Computed values

NaAgNi2V2O8 (space group P-1)
functional: r²SCAN+rVV10
largest atomic moment: 1.58 μB
magnetisation: 0.00 T
lead of parallel spins over the best other order: -49 meV per magnetic atom

NiO (space group Fm-3m)
functional: DFT (r2SCAN)
largest atomic moment: 1.57 μB
magnetisation: 0.00 T
lead of parallel spins over the best other order: -168 meV per magnetic atom
experiment: ordered moment = 1.77 μB (rocksalt (cubic), antiferromagnetic, for Ni)

NiMoO4 (nickel molybdate) (space group R-3)
functional: r²SCAN+U+rVV10
largest atomic moment: 1.68 μB
magnetisation: 0.00 T
lead of parallel spins over the best other order: -26 meV per magnetic atom
experiment: NiMoO4 (C2/m): ordered moment = 1.45 μB (for Ni, 1.5 K, neutron powder diffraction)

Zr11C8 (space group C2/m)
functional: DFT (r2SCAN)
remark: the magnetic order is undecided
largest atomic moment: 0.08 μB
magnetisation: 0.04 T
size of the spin polarisation at Fermi level: 24 %